Simulation summary

formula, space group, case, theory, remark, highest-frequency Γ mode without LO–TO splitting [cm^-1], measured
CaCuP, P6₃/mmc, under uniaxial strain of -1.5% in the [0001] direction, PET-OMAD-S (machine-learned potential), without LO-TO splitting, 300, -
Sr₃PCl₃, Pm3̄m, -, GGA-PBEsol, without LO-TO splitting, 226, -
NiFeCo, I4mm, -, MEAM (force field), without LO-TO splitting, 279, -
PbHfO₃, Pm3̄m, using the PbTiO₃ cell parameters, GGA-PBE, without LO-TO splitting, 758, -
InAl₂, I4/mmm, -, PET-OMAD-S (machine-learned potential), without LO-TO splitting, 257, -
InAlN2, P3m1, -2% biaxial strain in the (0001) plane, DFT-LDA, without LO-TO splitting, 741, -
CuPt-ordered Ga₂PAs, -, -, r2SCAN+D4, without LO-TO splitting, 362, -
B2 YRh, -, under uniaxial strain of -2.25% in the [001] direction, DFT-LDA, without LO-TO splitting, 152, -
Sc3AlN4, Cmmm, "+2% uniaxial strain along [001], other dimensions held", DFT-LDA, without LO-TO splitting, 692, -
RuNi₃Si₈, Cmmm, -, SevenNet-0 (machine-learned potential), without LO-TO splitting, 323, -
PtNiCu2, R3m, -, MACE-MPA-0 (machine-learned potential), without LO-TO splitting, 251, -
CuAu-type InGaAs₂, -, -, PET-MAD-S 1.6 (machine-learned potential), without LO-TO splitting, 240, -
Pb₃Si₅, R3m, -, PET-OMAD-S (machine-learned potential), without LO-TO splitting, 440, -
HfVCN, R3m, -, MACE-MPA-0 (machine-learned potential), without LO-TO splitting, 559, -
InN, -, under uniaxial strain of -1.5% in the [0001] direction, GGA-PBE, without LO-TO splitting, 543, "InN (F-43m): highest zone-centre phonon 457 cm⁻¹ (film, Raman scattering)"
B₂TaNbO₈, I4̄m2, -, DFT-LDA, without LO-TO splitting, 1008, -
GaB₃P₄, P4̄3m, -, revPBE+D3(BJ), without LO-TO splitting, 737, -
In₂GaAlO₆, R3, -, MACE-MPA-0 (machine-learned potential), without LO-TO splitting, 631, -
TiGe, F-43m, -, GGA-PBE, without LO-TO splitting, 241, -
rock-salt LiCl, -, "+2% biaxial strain in (001), no Poisson relaxation", r2SCAN+D3(BJ), doubtful; without LO-TO splitting, 247, "LiCl (Fm-3m): highest zone-centre phonon 201 cm⁻¹ (film, far-infrared transmission)"
LiHgP, F4̄3m, "+3% biaxial strain in (111), no Poisson relaxation", PET-MAD-S 1.6+D3(BJ) (machine-learned potential), without LO-TO splitting, 250, -
In₂PAs, P4̄m2, sheared by +1.2% between the [110] and [001] axes, GGA-PBEsol, without LO-TO splitting, 299, -
GdCo₂GeSi, I4mm, -, MACE-MPA-0 (machine-learned potential), without LO-TO splitting, 355, -
Mg₄TiSnO₈, F4̄3m, using the Mg₄SnSiO₈ cell parameters, GGA-PBEsol, without LO-TO splitting, 776, -